DFT results

Task: estimate the MACE-MPA-0 (machine-learned potential) result for CoIn$_{2}$S$_{4}$ in I$\bar{4}$.
Answer: elastic stiffness coefficient c$_{44}$ 24.52 GPa, Hill-averaged Poisson ratio 0.245, polycrystalline longitudinal sound velocity 3.466 km s⁻¹, aggregate shear-wave velocity V$_{S}$ 2.015 km s⁻¹ and Θ$_{D}$ (elastic) 228.9 K

Q: What does B3PW91 give for thortveitite-type lutetium disilicate?
A: The calculated E$_{g}$^dir is 6.792 eV.
Experiment gives it an optical gap of 7.15 eV (10 K, exciton peak in synchrotron VUV luminescence excitation).

Task: estimate the r²SCAN result for Ba5AuZn4 in P4/mmm.
Answer: near-Fermi-level density of states (DOS, window half-width ≈ 0.2 eV) 0.861 states/eV per atom, G$_{H}$ 13.80 GPa, VRH-averaged elastic modulus E 34.97 GPa, elastic stiffness coefficient c$_{11}$ 39.37 GPa, elastic stiffness coefficient c$_{12}$ 18.15 GPa and elastic stiffness coefficient c$_{13}$ 17.81 GPa

Q: What does HSE06+D3(BJ) give for C$_{6}$H$_{6}$N$_{2}$OSe$_{2}$ in P2$_{1}$ (remark: doubtful)?
A: The CBM effective mass is 5.37 m0.

Q: What does PET-OMAD-S+D3(BJ) (machine-learned potential) give for BrIN$_{2}$Zr$_{2}$ in Pmm2?
A: The G$_{H}$ is 31.80 GPa, the VRH-averaged elastic modulus E is 78.46 GPa and the Hill-averaged Poisson ratio is 0.234.

Q: What does MACE-MPA-0 (machine-learned potential) give for CsCl-type CoSi in Pm-3m (-4.5% biaxial strain in the (001) plane)?
A: The elastic strain energy is 14.10 meV/atom and the mean biaxial stress (tension positive) is -5.031 GPa.

Q: What does HSE06+D3(BJ) give for H$_{16}$O$_{4}$P$_{2}$Sn$_{6}$ in P$\bar{1}$?
A: The calculated E$_{g}$^dir is 3.159 eV.

Task: estimate the rVV10 result for CS2 in Pnma.
Answer: directionally averaged hole effective mass (harmonic mean) 1.504 m0